Simulation summary

In experiments on Ge3 Ti5 (P63/mcm), the formation enthalpy is -558.4 kJ/mol (powder, 298 K, Knudsen effusion mass spectrometry). With LAK, we obtain for hexagonal Ge3 Ti5 [P63/mcm] an energy of formation of -0.7 eV/atom.
Calculations on β-Bi2Mo2O9 with r²SCAN+D3 (remark: D3 may have made this false) yield an energy of formation of -1.9 eV/atom.
Calculations on perovskite europium manganite with B3LYP yield an energy of formation of -2.6 eV/atom.
As measured, ThC2 (C2/c) has a formation enthalpy of -117 kJ/mol, or -0.404 eV/atom (α, monoclinic). With revTPSS, we obtain for alpha-thorium dicarbide an energy of formation of -0.4 eV/atom.
Measurements on PdIn (Pm-3m) find a formation enthalpy of -122.8 kJ/mol, or -0.6364 eV/atom (powder, 320 K, liquid-tin solution calorimetry). Calculations on B2 PdIn with r²SCANh yield an energy of formation of -0.6 eV/atom.
Calculations on Sn2P2Se6 [P21/c] with RPBE (remark: it relaxed far from the starting structure) yield an energy of formation of -0.2 eV/atom.
Calculations on cubic Ru2 Si1 Ti1 [Fm-3m] with r²SCAN+D4 yield an energy of formation of -1.0 eV/atom.
As measured, Nb5Ga3 (I4/mcm) has a formation enthalpy of -0.275 eV per atom (give or take 0.018, by direct synthesis calorimetry). Calculations on Nb5Ga3 [I4/mcm] with PET-OMat (a learned potential that was trained on PBE), at its own relaxed structure and not DFT's yield an energy of formation of -0.3 eV/atom.
With RPBE, we obtain for tetragonal Cr5 Ge3 [I4/mcm] an energy of formation of 0.0 eV/atom.
In the lab, ScPt (Pm-3m) shows a formation enthalpy of -209.6 kJ/mol. Calculations on B2 ScPt [Pm-3m] with PET-OMat (a learned potential that was trained on PBE), at its own relaxed structure and not DFT's yield an energy of formation of -1.2 eV/atom.
In the lab, USi2 (I41/amd) shows a formation enthalpy of -131 kJ/mol (direct-reaction calorimetry). With optB86b-vdW, we obtain for ThSi2-type uranium disilicide an energy of formation of -0.3 eV/atom.
As measured, MgAl2O4 (Fd-3m) has a formation enthalpy of -2299.9 kJ/mol, or -3.4053 eV/atom (298 K). Calculations on magnesium aluminium oxide spinel with r²SCAN0 yield an energy of formation of -3.3 eV/atom.
Calculations on omeiite (OsAs2) [Pnnm] with r²SCAN+rVV10 yield an energy of formation of -0.3 eV/atom.
In experiments on FeCr2O4 (Fd-3m), the formation enthalpy is -1444.7 kJ/mol, or -2.139 eV/atom (chromite, 298 K). Calculations on spinel ferrous chromite with r²SCANh yield an energy of formation of -2.3 eV/atom.
Calculations on chalcopyrite copper thiogallate with r2SCAN yield an energy of formation of -0.7 eV/atom.
With BEEF-vdW, we obtain for tetragonal scheelite bismuth vanadium tetraoxide [I41/a] an energy of formation of -2.0 eV/atom.